{"compound": "AlGa2N2P", "space_group": "Cm", "method": "WC", "theoretical E_gap (HOMO-LUMO) [eV]": 0.000}
{"compound": "Zn4TeSSe2", "space_group": "Cm", "method": "DFT-PBEsol", "compression modulus [GPa]": 63}
{"compound": "NaSn2", "space_group": "C2/m", "observed": "formation enthalpy = -62.75 kJ/mol (298 K, acid solution calorimetry)", "method": "MACE-MPA-0 (machine-learned potential)", "E_f [eV atom⁻¹]": -0.1}
{"compound": "B5P3As2", "space_group": "R3m", "system": "neutral native boron interstitial (B_i), 40-atom cell, from the pure elements", "method": "DFT-PBEsol", "E_form [eV]": 4.9}
{"compound": "NbS2", "space_group": "P63/mmc", "system": "sheet, 5 layers", "method": "PBE+D3(BJ)", "workfunction [eV]": 6.1}
{"compound": "CoScTe(110) surface", "space_group": "F-43m", "system": "6.4 Å film", "method": "DFT-PBE", "workfunction [eV]": 3.5}
{"compound": "BiTlTe2", "space_group": "R-3m", "method": "MS2", "remark": "doubtful: it includes the strain energy of another functional's geometry", "E_f [eV atom⁻¹]": -0.3}
{"compound": "ordered Ta0.25Nb0.75N", "space_group": "Pmm2", "system": "neutral antisite tantalum on the niobium sublattice (Ta_Nb) (site 1 of 3), 32-atom cell, from the pure elements", "method": "revPBE", "remark": "doubtful: it includes the strain energy of another functional's geometry", "E_form [eV]": 0.0}